Calculated properties

We ran PBEsol on Li$_{2}$MgSiSe$_{3}$S (P1, #1) and found that its volume is 22.5 Å³/atom.
When CO$_{2}$ (carbon dioxide) (P4$_{2}$/mnm, #136) (at p = 2 GPa) is calculated with r2SCAN+D3(BJ), the volume is 12.2 Å³/atom. Experiment gives CO2 (Pa-3) at ambient pressure a volume of 14.82 Å³/atom (150 K, diffraction).